Simulation summary

InGa5As6 (P31m) by GGA-PBEsol (remark: without LO-TO splitting) -> highest zone-center phonon 267 cm-1
V₃C₂N (Immm, #71), (001) plane strained biaxially by +0.5% by r²SCAN (remark: without LO-TO splitting) -> highest zone-center phonon 690 cm-1
Na₂TiTeO₆ (R3, #146), (0001) plane strained biaxially by -0.8% by HSE (remark: without LO-TO splitting) -> highest zone-center phonon 731 cm-1
GaIn₄P₂As₃ (Imm2, #44) by SOGGA11 (remark: without LO-TO splitting) -> highest zone-center phonon 313 cm-1
In₂Se (P3̄m1, #164), biaxially strained by -1.5% in the (112̄0) plane, cell otherwise fixed by HSE (remark: without LO-TO splitting) -> highest zone-center phonon 125 cm-1
VCrIr₃Mn₃ (P6̄m2, #187), ε_[112̄0] = -1%, uniaxial by SevenNet-l3i5 (machine-learned potential) (remark: without LO-TO splitting) -> highest zone-center phonon 317 cm-1
LiLuTe₂ (P3m1, #156) by GGA-PBEsol (remark: without LO-TO splitting) -> highest zone-center phonon 333 cm-1
Mg₃RhCu₂ (P4/mmm, #123) by LDA (remark: without LO-TO splitting) -> highest zone-center phonon 327 cm-1
AsTe₂ (C2/m, #12), [001]–[010] shear strain: +3% by PET-OMat-S (machine-learned potential) (remark: without LO-TO splitting) -> highest zone-center phonon 207 cm-1
MoWSi₂C₄ (P3m1, #156) by HSE (remark: without LO-TO splitting) -> highest zone-center phonon 840 cm-1
D019 Fe₃Ga (P6₃/mmc, #194), ε_[0001] = +0.8%, uniaxial by r²SCAN (remark: without LO-TO splitting) -> highest zone-center phonon 300 cm-1
Ta₃W₂ (I4/mmm, #139) by r²SCAN (remark: without LO-TO splitting) -> highest zone-center phonon 182 cm-1
B20 NiSi (P213), -3% biaxial strain in the (001) plane by MACE-MPA-0 (machine-learned potential) (remark: without LO-TO splitting) -> highest zone-center phonon 392 cm-1 [observed: NiSi (Pnma): highest zone-centre phonon 398 cm⁻¹ (film, Raman scattering at room temperature)]
Na2LiTaS4 (P-42m), -2% uniaxial strain along [100] by PET-OMat-S+D3(BJ) (machine-learned potential) (remark: without LO-TO splitting) -> highest zone-center phonon 469 cm-1
BaAlGaSe₄ (Ama2, #40), ε_[001] = +1.5%, uniaxial by r²SCAN (remark: without LO-TO splitting) -> highest zone-center phonon 388 cm-1
SnSTe (C2/m), -1.6% biaxial strain in the (100) plane by r2SCAN+rVV10 (remark: without LO-TO splitting) -> highest zone-center phonon 296 cm-1
BaCaZnAu2 (I-4m2) by PET-OMAD-S (machine-learned potential) (remark: without LO-TO splitting) -> highest zone-center phonon 206 cm-1
PbTe (P6₃/mmc, #194), biaxially strained by +2.4% in the (112̄0) plane, cell otherwise fixed by GGA-PBEsol (remark: without LO-TO splitting) -> highest zone-center phonon 100 cm-1 [observed: unstrained PbTe (rock salt, Fm-3m): highest zone-centre phonon 18 cm⁻¹ (5 K, optical spectroscopy)]
CuSn₂ (Pnnm, #58), same cell size and shape as AuSn₂ by MACE-MPA-0 (machine-learned potential) (remark: doubtful: it relaxed to a cell whose proportions differ from the given one's by over 8%; without LO-TO splitting) -> highest zone-center phonon 137 cm-1
SnPbCl₂I₂ (P1̄, #2) by r2SCAN+rVV10 (remark: without LO-TO splitting) -> highest zone-center phonon 217 cm-1
AgInTe2 (I-42d) by AM05 (remark: without LO-TO splitting) -> highest zone-center phonon 165 cm-1 [observed: highest zone-centre phonon 168 cm⁻¹ (far-infrared reflectivity)]
Zn₆Te₅S (Cm, #8), biaxially strained by +2% in the (001) plane, cell otherwise fixed by HSE06+D3(BJ) (remark: without LO-TO splitting) -> highest zone-center phonon 275 cm-1
chalcopyrite ZnSiSb₂ by GGA-PBEsol (remark: without LO-TO splitting) -> highest zone-center phonon 337 cm-1
MgZrF6 (Fm-3m) by GGA-PBEsol (remark: without LO-TO splitting) -> highest zone-center phonon 652 cm-1